Computed values

- MgBeGe2As4 (I-4): r²SCAN volume 22.2 Å³ per atom
- SnGe (F-43m): r²SCAN volume 28.8 Å³ per atom
- TlBi$_{24}$Ga$_{7}$O$_{48}$ (Cm, monoclinic): r2SCANh volume 15.5 Å³ per atom
- Ca$_{3}$MgTe$_{4}$ (Cmmm, orthorhombic): HSE06 volume 30.9 Å³ per atom
- AuGeAs (C2): r2SCAN+rVV10 volume 21.3 Å³ per atom
- Mg$_{8}$Mn$_{3}$O$_{11}$ (R-3m, rhombohedral): r²SCAN volume 9.7 Å³ per atom
- ZrTiAs (Pnma, orthorhombic), no spin: r2SCAN+rVV10 volume 17.6 Å³ per atom
- ScHf$_{2}$Sn (Cmcm, orthorhombic): r²SCAN volume 23.3 Å³ per atom
- PdTe2 (P-3m1): r²SCAN volume 25.1 Å³ per atom [experiment: volume 23.90 Å³/atom (113 K, diffraction)]
- Nb6RuZn (Pm-3): r²SCAN volume 17.0 Å³ per atom
- Ca3Ni4Si4 (Immm): r²SCAN volume 17.1 Å³ per atom
- CuSiO$_{3}$ (Pmma, orthorhombic): r²SCAN volume 11.7 Å³ per atom [experiment: CuSiO3 (R-3): volume 15.50 Å³/atom (diffraction)]
- Zr$_{5}$BN$_{4}$ (R-3m, rhombohedral): r²SCAN volume 12.6 Å³ per atom
- Tl3NbSe4 (I-43m): r2SCAN+rVV10 volume 30.3 Å³ per atom
- Ca$_{5}$LaPd$_{6}$ (Amm2, orthorhombic), no spin: r²SCAN volume 23.7 Å³ per atom
- Sc8Ga4C3N (R-3m), no spin: r²SCAN volume 16.7 Å³ per atom